{"compound": "intermetallic CeMg", "space_group": "Pm-3m, #221", "system": "ε_[001] = +0.8%, uniaxial", "method": "PET-OMat-S (machine-learned potential)", "mean atomic volume [Å³ per atom]": 28.0, "experiment": "unstrained CeMg (Pm-3m): volume 29.61 Å³/atom (diffraction)"}
{"compound": "indium vanadate", "space_group": "Cmmm, #65", "method": "r2SCAN", "mean atomic volume [Å³ per atom]": 11.2, "experiment": "InVO4 (Cmcm): volume 13.53 Å³/atom (diffraction)"}
{"compound": "barium tantalum titanium oxide (Ba3TaTi2O9)", "space_group": "P4/mmm, #123", "system": "ε_[110] = -1.5%, uniaxial", "method": "PBE", "mean atomic volume [Å³ per atom]": 13.5}
{"compound": "hafnium zirconium niobium nitride (Hf2Zr3NbN6)", "space_group": "P3m1, #156", "method": "PET-OMat-S (machine-learned potential)", "mean atomic volume [Å³ per atom]": 11.8}